Computed values

Co₂Si₆Zr (P-3m1), biaxially strained by -1% in the (11-20) plane; DFT (PBE); lattice strain perpendicular to the (11-20) planes: 0.920 %
Al3P2As (Imm2); r2SCAN+D3(BJ); directionally averaged hole effective mass (harmonic mean): 0.368 m_0
Cd2STe (P-4m2), +1% biaxial strain in the (110) plane; DFT-LDA (remark: without LO-TO splitting); ω_max(Γ): 268 cm-1
AsClMg₂ (R3m); PET-OMat-S+D3(BJ) (machine-learned potential); elastic stiffness c44: 10.98 GPa; Poisson's ratio (Hill): 0.364
C₃Si₂Sn (P3m1); MACE-MPA-0+D3(BJ) (machine-learned potential); formation energy: 0.14 eV atom⁻¹
Sc2InGaS6 (Cm), +2% biaxial strain in the (001) plane; r2SCAN+rVV10; conduction-band effective mass: 0.82 m_0
As₇Cu₁₂EuSc (P-6); PBE+U; magnetic moment: 0.33 μ_B/atom
MgZnO2 (P-4m2), -1% biaxial strain in the (001) plane; DFT-LDA; total energy per atom referenced to zero strain: 0.795 meV atom⁻¹; ⟨σ∥⟩ (tension positive): -1.037 GPa
SeTe₂Zn₃ (P3m1), (0001) in-plane biaxial strain of +2%, no out-of-plane cell relaxation; r2SCAN meta-GGA; mean distance to the closest neighbouring atom: 2.586 angstrom; minimum distance from Te to its nearest neighbors: 2.648 angstrom; largest Te–ligand distance in the first coordination shell: 2.673 angstrom
Si₄Ti₃Zr (Pm); PET-OMAD-S (machine-learned potential); volume: 15.3 Å3/atom
MoS₄W, atomically thin sheet; DFT (PBEsol); CBM depth below vacuum: 4.17 eV
Cu₅Ni₄Sn₃ (P3m1); SevenNet-0 (machine-learned potential); frequency of the lowest Γ-point optical mode (negative values denote imaginary frequencies): -34.32 cm-1
CaP₂Zn₂ (P-3m1), uniaxial strain ε = -1% along [0001]; DFT (PBEsol); calculated smallest valence-to-conduction band gap at the same k-point: 0.962 eV
NbSSe₃W (P3m1), biaxially strained by -1% in the (0001) plane; r2SCAN+D3(BJ); lattice parameter along the a axis: 3.314 angstrom; cell parameter along the c axis: 12.78 angstrom; mass per unit volume: 7.457 g cm⁻³; mean distance to the closest neighbouring atom: 2.513 angstrom; minimum distance from Nb to its nearest neighbors: 2.450 angstrom; largest Nb–ligand distance in the first coordination shell: 2.581 angstrom
La2MnFeO6 (R-3), +2% uniaxial strain along [0001], other dimensions held; DFT (PBEsol) (remark: not the ground state); calculated bandgap energy: 0.00 eV
cesium antimonide (Cs₃Sb) (Fm-3m), pressure: 2 GPa; PBE+D3 (remark: without LO-TO splitting); ω_max(Γ): 87 cm-1
GaIn₂P₃ (Imm2), uniaxial strain ε = +0.8% along [010]; PBEsol+D3; calculated smallest valence-to-conduction band gap at the same k-point: 0.864 eV
B₄InN₆Sc (P3m1); MACE-MPA-0 (machine-learned potential) (remark: without LO-TO splitting); ω_max(Γ): 1085 cm-1
bismuth(III) sulfide (Bi₂S₃), atomically thin sheet, +1% in-plane biaxial strain; PBE0@PBE; calculated bandgap energy: 2.23 eV
Si₃Sn (P3m1); LAK; volume: 24.2 Å3/atom
LaNbO₆Pb₂ (Pmm2); DFT (PBEsol); volume: 17.2 Å3/atom
NiPd₃ (C2/c); r2SCAN meta-GGA; lattice parameter along the a axis: 9.402 angstrom; lattice constant b: 5.429 angstrom; cell parameter along the c axis: 4.740 angstrom; mass per unit volume: 11.08 g cm⁻³; mean distance to the closest neighbouring atom: 2.643 angstrom; β (conventional cell): 110.5 deg
Fe₂MnNi₃ (P2/m), biaxially strained by -0.75% in the (001) plane; MEAM (force field); total energy per atom referenced to zero strain: 1.293 meV atom⁻¹; ⟨σ∥⟩ (tension positive): -2.427 GPa
cubic double perovskite GaO₆SbSr₂; RPBE; volume: 13.3 Å3/atom
Pb2HfSnO6 (P4/mmm); DFT (PBE); formation energy: -1.97 eV atom⁻¹
Ga₈P₇Sb (Cm), at the lattice parameters of In₈P₇Sb; WC; calculated bandgap energy: 0.00 eV
BeCdSeTe (P3m1); DFT (PBE) (remark: doubtful: it includes the strain energy of another functional's geometry); formation energy: -0.33 eV atom⁻¹
L12 Pd₃Ti (Pm-3m); EAM (force field); volume: 15.7 Å3/atom [experiment: volume 13.94 Å³/atom (diffraction)]
B2 titanium aluminide (Pm-3m); DFT (PBEsol); volume: 15.7 Å3/atom
α-calcium fluoride, biaxially strained by +1.2% in the (001) plane; GW (G0W0@PBE); calculated smallest valence-to-conduction band gap at the same k-point: 10.73 eV [experiment: unstrained CaF2 (Fm-3m): smallest direct gap 12.1 eV (far-UV reflectance)]
GeSiTi₂ (C2/m); DFT-LDA (remark: without LO-TO splitting); ω_max(Γ): 360 cm-1
La₄LuO₁₂Sc₃ (P-1); mBJ; calculated smallest valence-to-conduction band gap at the same k-point: 4.183 eV